Simulation summary

According to HSE06, the (010) surface of ordered InP<sub>0.25</sub>As<sub>0.75</sub> [Cm] (film 6.4 angstroms in thickness) has an IP of 5.4 eV.
At the HISS level, the (110) surface of Ti<sub>2</sub>FePtSb<sub>2</sub> [I-42d] (film 4.3 angstroms in thickness) shows a calculated min. direct gap of 1.205 eV.
At the HSE06 level, a molybdenum dopant on a niobium site in VTa<sub>2</sub>NbC<sub>4</sub> [R-3m] (1 out of 4) shows a substitution energy of 1.6 eV.
According to PBEsol, Ta<sub>3</sub>WMn<sub>2</sub> [P4/mmm] has a N(E) within ~0.2 eV of E<sub>F</sub> of 0.613 states/eV per atom, an isotropic shear modulus μ (Hill approximation) of 96.92 GPa, an E<sub>Hill</sub> of 258.3 GPa, an elastic constant C<sub>11</sub> of 418.8 GPa, an elastic constant C<sub>12</sub> of 184.4 GPa and an elastic constant C<sub>13</sub> of 165.3 GPa.
At the HSE06+D3(BJ) level, ScAsS3 [P21/m] shows a calculated band-gap energy of 1.3 eV.
According to HSE06, YLu<sub>7</sub>C<sub>3</sub>N [Cm] has a formation enthalpy of -0.7 eV/atom.
According to r2SCAN, Hf3TiN [Amm2] has an average Hf nearest-neighbor distance of 2.229 Å.
At the PET-MAD-S 1.6 (machine-learned potential) level, HfTi<sub>3</sub>C<sub>2</sub>As<sub>2</sub> [P3m1] shows a formation enthalpy of -1.1 eV/atom.
According to HSE06, Nb<sub>3</sub>MoAs<sub>6</sub> [Cm] (remark: doubtful: it includes the strain energy of another functional's geometry) has an E<sub>mix</sub> (ref. Mo<sub>2</sub>As<sub>3</sub> and Nb<sub>2</sub>As<sub>3</sub>, both C2/m) of -11.33 meV atom⁻¹.
According to r2SCAN, the (10-10) surface of Zr3O [R-3c] (8.1 Å film) has a work function Φ of 3.1 eV.
According to r2SCAN, Ag substituting for Pb (site 1 of 2) in Pb7SnS8 [I4/mmm] (1 in 14) (remark: doubtful) has a substitution energy of 1.4 eV.
According to OFR2, a tungsten dopant on an aluminum site in A15 triniobium aluminide (1 out of 8) has a N(E) within ~0.4 eV of E<sub>F</sub> of 1.137 states/eV per atom.
According to HSE06, Pd2AuZn [Fm-3m] has a N(E) within ~0.2 eV of E<sub>F</sub> of 0.168 states/eV per atom and an average Fermi velocity of 10.53 10⁵ m/s.
At the MACE-MPA-0 (machine-learned potential) level, CoNi<sub>2</sub> [Immm] shows an isotropic shear modulus μ (Hill approximation) of 111.0 GPa, an E<sub>Hill</sub> of 285.3 GPa, a Poisson's ratio (Hill) of 0.284, a longitudinal sound velocity v<sub>l</sub> (polycrystalline) of 6.433 km s⁻¹, a polycrystalline transverse sound velocity of 3.530 km s⁻¹ and a Θ<sub>D</sub> (elastic) of 527.6 K.
At the LDA level, La<sub>3</sub>Bi<sub>7</sub> [Cmmm] shows a N(E) within ~0.2 eV of E<sub>F</sub> of 0.542 states/eV per atom.
According to r2SCAN, Sc substituting for V in InVO4 [Cmcm] (1 in 6) (remark: doubtful) has a calculated largest spacing between adjacent energy levels near the Fermi level of 2.208 eV.
At the HSE06 level, an iron dopant on a silicon site in Mg<sub>2</sub>GeSiN<sub>4</sub> [Pmn2<sub>1</sub>] (1 out of 4) shows a substitution energy of 4.6 eV.
At the MACE-MPA-0 (machine-learned potential) level, Rh substituting for Co (next to 8 Al) in Co4Al3Ge [Pmmm] (1 in 16) shows a substitution energy of -0.7 eV.
At the PBEsol level, a silicon dopant on an arsenic site in tetragonal ADA (H<sub>6</sub>AsNO<sub>4</sub>) (1 out of 4) shows a calculated largest spacing between adjacent energy levels near the Fermi level of 4.424 eV and a calculated ε(lowest unoccupied) − ε(highest occupied) of 0.000 eV.
According to r²SCAN+D3(BJ), AgNCO [P2<sub>1</sub>/m] has an a of 3.295 Å, a lattice constant b of 6.150 Å, a lattice parameter c of 5.610 Å and a β angle of the conventional unit cell of 93.09 degrees. In the lab, it shows a = 5.474, b = 6.378, c = 3.417 Å (neutron powder diffraction, on the paper's own axes).
At the PBEsol level, Mn<sub>2</sub>Pd<sub>3</sub>Ag<sub>4</sub>Au<sub>2</sub> [C2/m] shows a total magnetic moment per atom of 0.8 Bohr magnetons per atom.
At the HISS level, the (001) surface of germanium telluride [P4/m] (film 9.9 angstroms in thickness) shows an IP of 5.6 eV.
According to PBEsol, the (001) surface of Nb<sub>2</sub>RhAu<sub>2</sub> [Immm] (film 14.3 angstroms in thickness) has a surface energy of 1.9 J m⁻².
At the r²SCAN+D3(BJ) level, LiSc2RuO6 [P21/c] (remark: not the ground state) shows a highest spin magnetic moment among all atomic sites of 1.754 Bohr magnetons.